DFT results

r²SCAN gives Mn5FeCr6N12 (#99) a volume of 9.0 Å³/atom.
HSE06 gives CuTaO3 (#167) a volume of 11.1 Å³/atom.
r²SCAN gives Sr2P7I (#198) a volume of 25.3 Å³/atom.
r2SCAN+rVV10 gives Ca9(OH)16Te·H2O (#8) a volume of 11.7 Å³/atom.
r2SCAN+rVV10 predicts that SrCa3Se4 (R-3m) has a volume of 26.9 Å³/atom.
r²SCAN gives Ag2BiCu4O8 (C2/m) a volume of 14.5 Å³/atom.
PBEsol predicts that NaPd3AsP5 (#14) has a volume of 17.1 Å³/atom.
r2SCAN+rVV10 predicts that Sc2Ni2SnTe (#122) has a volume of 18.6 Å³/atom.
r2SCAN+rVV10 predicts that CsSe3S3 (#2) has a volume of 31.0 Å³/atom.
r2SCAN+U gives MnHfTi4O12 (#65) a volume of 10.6 Å³/atom.
r²SCAN gives MoB (Pnma) a volume of 10.3 Å³/atom. When MoB (I41/amd) is measured, the volume is 10.23 Å³/atom (diffraction).
r²SCAN gives HfHgAl (#10) a volume of 20.0 Å³/atom.
r²SCAN predicts that Ti3Si2 (#127) has a volume of 15.1 Å³/atom.
r2SCAN+U gives Y2MoO6 (C2) a volume of 13.0 Å³/atom. Experiment gives Y2MoO6 (C2/c) a volume of 12.70 Å³/atom (diffraction).
r2SCANh predicts that Li6InN3 (P-1) has a volume of 10.7 Å³/atom.
r²SCAN gives Y3Mn4Fe4ScO16 (#1) a volume of 12.3 Å³/atom.
r2SCAN+U predicts that VReO6 (R3) has a volume of 12.2 Å³/atom.
r2SCAN+rVV10 predicts that In7P5Te3 (R3m) has a volume of 28.6 Å³/atom.
r2SCANh gives Mg5ScNb5SiO21 (#1) a volume of 12.4 Å³/atom.
r²SCAN gives Sc3O2Se2 (R-3m) a volume of 16.1 Å³/atom.
r²SCAN predicts that Hf3HgC2 (P63/mmc) has a volume of 15.7 Å³/atom.
r²SCAN predicts that Ta5Mo2C8 (#139) has a volume of 11.4 Å³/atom.
HSE06 predicts that zinc nitride fluoride (#33) has a volume of 13.7 Å³/atom.
r2SCAN+U predicts that Cu2Ti5O11 (P-1) (no spin) has a volume of 13.0 Å³/atom.